Computed values

| Compound | Symmetry | Case | Method | Volume [Å³/atom] | expt. |
|---|---|---|---|---|---|
| FeCo2Pt | Cm | -1.5% strain applied along the [001] axis | SevenNet-l3i5 (machine-learned potential) | 12 | - |
| wurtzite GaAs | P6_3mc | - | PBEsol | 23 | GaAs (F-43m): volume = 22.59 Å³/atom (diffraction) |